formula & symmetry & case & functional & remark & result & lab value \\
\hline
B22P3S4 & P-3m1 & - & DFT-r2SCAN & - & volume 10.4 Å³ per atom & - \\
Gd2MnN2 & I4/mmm & - & DFT-r2SCAN & - & density 8.43 g/cm³; energy above competing phases 16 meV/atom; cohesive energy 5.58 eV/atom; states at Fermi level 0.19 per eV per atom & - \\
AlPTe4 & P-42c & - & r2SCAN+rVV10 & - & density 4.52 g/cm³; energy above competing phases 111 meV/atom; cohesive energy 3.00 eV/atom & - \\
MnAuSn(1 0 0) slab & F-43m & - & DFT-r2SCAN & - & work function 4.43 eV & - \\
Cs4Te3S3 & P1 & (1-21) surface & r2SCAN+rVV10 & perhaps lowered by a distortion & surface energy 0.30 J/m² & - \\
GaSnAsO6 & P312 & - & DFT-r2SCAN & - & bulk modulus 221 GPa & - \\
Ba3LaZr2Ti2N8 & C2/m & - & r2SCAN+rVV10 & - & least plasma energy over polarisations 1.82 eV; ratio of the second-greatest to the greatest of the three principal plasma energies 0.96; share of sunlight that a flat surface absorbs 75 %; transmittance of daylight through a film 10 nm thick 79 %; plasmonic quality −ε1/ε2 at 1550 nm 1.08; reflectance at 1550 nm 52 % & - \\
NaLiAlBTe4 & I-4 & - & B3LYP & - & net moment 0.00 μB per atom & - \\
ThMo6Se2S6 & P-1 & - & DFT-r2SCAN & - & shear modulus 56 GPa; Young's modulus 142 GPa & - \\
Sr2Rh5B4 & Fmmm & - & DFT-r2SCAN & - & bulk modulus 162 GPa & - \\
AlTi7N8 & Fm-3m & - & DFT-r2SCAN & - & energy of formation -1.83 eV per atom & - \\
In5Ta5O4(CN2)F20 & Pm & without spin polarization & DFT-HSE06 & - & calculated least direct gap 4.26 eV; density 4.35 g/cm³ & - \\
KYHf3CN4 & R3m & - & DFT-HSE06 & - & calculated band gap 1.27 eV & - \\
Ti2Po3O10 & P-1 & - & DFT-HSE06 & - & calculated band gap 3.29 eV & - \\
Ac2Cd3Al5 & P-4m2 & spin-orbit: if heavy & the Boltzmann equation for a metal (r2SCAN, scaled by Ziman's formula, with PBEsol's spin-orbit correction) & - & phonon-limited resistivity at 77 K by Ziman's formula in r2SCAN, with any correction for spin-orbit coupling 3.84 μΩ cm & - \\
Be3AlPSe3 & Pmc21 & (010) surface & DFT-r2SCAN & - & ionization potential 5.94 eV & - \\
In3SnO6 & Ia-3 & - & r2SCAN+rVV10 & - & density 6.99 g/cm³; energy above competing phases 80 meV/atom; cohesive energy 4.64 eV/atom; states at Fermi level 0.08 per eV per atom & - \\
Sr2CuNb5O10 & Pma2 & - & DFT-r2SCAN & - & shear modulus 79 GPa; Young's modulus 205 GPa & - \\
V2O5 (vanadia) & Cc & - & r2SCAN+U & - & energy of formation -2.28 eV per atom & V2O5 (Pmmn): formation enthalpy -1551 kJ/mol, or -2.296 eV/atom (powder, 298 K, standard enthalpy quoted from the CRC Handbook) \\
Cs4B6Bi5Sb6 & R3 & - & DFT-HSE06 & - & calculated band gap 0.83 eV & - \\
Zr2N & P42/mnm & - & DFT-PBEsol & - & shear modulus 83 GPa; Young's modulus 218 GPa & - \\
HgZn2Al3 & P-3m1 & - & DFT-r2SCAN & - & energy of formation 0.10 eV per atom & - \\
In2GaSiS3 & P-3m1 & - & HSE06+D3 & - & volume 23.2 Å³ per atom & - \\
Cu2Ta4O11 & C222_1 & - & r2SCAN+U & - & bulk modulus 182 GPa & - \\